Computed values

[GGA-PBEsol] Rb3NiO2 [P42/mnm], no spin: calculated band gap Eg = 0.00 eV
[HSE03] SrCa3MgIn3 [R3m], R3m order with 25% unlike pairs: calculated band gap Eg = 0.00 eV
[HSE06] Fe7Ni3 [C2/m]: calculated band gap Eg = 0.00 eV
[mTASK] CdSiP2 [P-4m2]: calculated band gap Eg = 1.29 eV; vs expt.: CdSiP2 (chalcopyrite, I-42d): band gap 2.34 eV (single crystal, 300 K, optical absorption edge)
[HSE06] Sn2MnTe4 [C2/m], spins up-up-down: calculated band gap Eg = 0.00 eV
[r2SCAN+SOC] Nb2Se3 [P21/m], +2.4% biaxial strain in the (100) plane: calculated band gap Eg = 0.00 eV; vs expt.: unstrained Nb2Se3 (P21/m): band gap 0 eV (a metal, no gap)
[r²SCAN] Ni2CuIn2 [P-3m1], +1.5% biaxial strain in the (0001) plane: calculated band gap Eg = 0.00 eV
[optPBE-vdW] FeCo2PdNi4 [P-4m2]: calculated band gap Eg = 0.00 eV
[LDA] CuAg6Sb2 [P-62m]: calculated band gap Eg = 0.00 eV
[TASK] Cd3Hg2Zn3S8 [P3m1]: calculated band gap Eg = 1.81 eV
[HSE06+D3(BJ)] Sb8Se5STe6 [Cm], -1.5% uniaxial strain along [100]: calculated band gap Eg = 0.57 eV
[PBEsol0] 4H-Ge [P63/mmc]: calculated band gap Eg = 1.06 eV
[GGA-PBEsol] CdTiSeO6 [P-31c], on the lattice of CdTiTeO6: calculated band gap Eg = 1.27 eV
[OFR2] HfMoW2Si4 [Pmmm]: calculated band gap Eg = 0.00 eV
[HSE06] RhNiCu2Al4 [Immm]: calculated band gap Eg = 0.00 eV
[M06-SX] In3AlP2Sb2 [Cm]: calculated band gap Eg = 0.85 eV
[PBEsol+SOC] K2FeSe2O6 [R-3m] (remark: doubtful: the gap is so narrow that the bands may be crossed or inverted): calculated band gap Eg = 0.09 eV
[HISS] C14H10N4O4 [P-1], at 1 GPa: calculated band gap Eg = 4.65 eV
[HSE06] Zr2Au4Mg3 [C2/m], on the lattice of Zr2Au4Zn3: calculated band gap Eg = 0.00 eV
[PBEsol+DMFT] Co2Ni9As [P4/mmm], -0.8% biaxial strain in the (001) plane: calculated band gap Eg = 0.00 eV
[LDA] C3H6NSb [C2/c]: calculated band gap Eg = 3.57 eV
[HSE06] LiCd2GaS4 [I-4], +3% biaxial strain in the (001) plane: calculated band gap Eg = 2.79 eV
[HSE06+D3(BJ)] SnRe2S5Te [P3m1]: calculated band gap Eg = 0.00 eV
[HSE06] MgHg2Zn2Se5 [I-4m2]: calculated band gap Eg = 1.35 eV
[HSE06+D3] C6H12N2PdS4 [P-1], at 1.5 GPa: calculated band gap Eg = 3.34 eV
[GGA-PBEsol] K4Cu2PSb [Amm2]: calculated band gap Eg = 1.08 eV
[HSE06] Nb2CrMo [P4/mmm]: calculated band gap Eg = 0.00 eV
[HSE06] Pb5Mg2Se2Te5 [R3m]: calculated band gap Eg = 0.88 eV
[GGA-PBEsol] SrAuBi [R3m]: calculated band gap Eg = 0.00 eV
[HSE06] LiNbO2 [P63/mmc]: calculated band gap Eg = 2.47 eV
[QSGW] InAlO3 [R3c], -3% biaxial strain in the (10-10) plane: calculated band gap Eg = 5.52 eV
[PBEsol+SOC] Hf3Pt [Pm-3n], on the lattice of Ti3Pt: calculated band gap Eg = 0.00 eV